* beta′-AgCd, at a pressure of 6 GPa: PET-OMAD-S (machine-learned potential) volume 17.1 A^3/atom; vs measured: AgCd (Pm-3m) at ambient pressure: volume 18.46 Å³/atom (diffraction)
* zinc-blende indium monophosphide (space group F-43m, cubic), (001) plane strained biaxially by -0.75%: GFN1-xTB (tight binding) volume 26.5 A^3/atom; vs measured: unstrained InP (F-43m): volume 25.03 Å³/atom (diffraction)
* Mg2Sb2Sr (space group P-3m1, trigonal), (0001) plane strained biaxially by -1%: PET-OMat-S+D3(BJ) (machine-learned potential) volume 29.0 A^3/atom; vs measured: unstrained Mg2Sb2Sr (P-3m1): volume 29.96 Å³/atom (diffraction)
* InSc2 (space group P6_3/mmc, hexagonal): r²SCAN volume 23.0 A^3/atom
* L12 AgAu3 (space group Pm-3m, cubic): PBE volume 18.1 A^3/atom
* ordered CdS0.5Te0.5 (space group P-4m2, tetragonal), (001) plane strained biaxially by +0.75%: PBEsol volume 29.4 A^3/atom
* ordered Cs0.25K0.75I (space group Pm-3m, cubic): PET-OMAD-S (machine-learned potential) volume 47.0 A^3/atom
* B6Ta2Zr (space group R-3m, rhombohedral): PBE volume 9.5 A^3/atom
* zircon-type lutetium vanadate (space group I4_1/amd, tetragonal), at a pressure of 9 GPa: LDA volume 11.6 A^3/atom; vs measured: LuVO4 (I41/amd) at ambient pressure: volume 12.80 Å³/atom (298 K, diffraction)
* rock-salt potassium bromide: PBE+D4 volume 36.2 A^3/atom; vs measured: volume 35.69 Å³/atom (diffraction)
* rock-salt zirconium(III) nitride (space group Fm-3m, cubic): r²SCAN volume 12.1 A^3/atom; vs measured: volume 11.99 Å³/atom (diffraction)
* LaGeSi (space group P63/mmc): PET-OMAD-S (machine-learned potential) volume 22.0 A^3/atom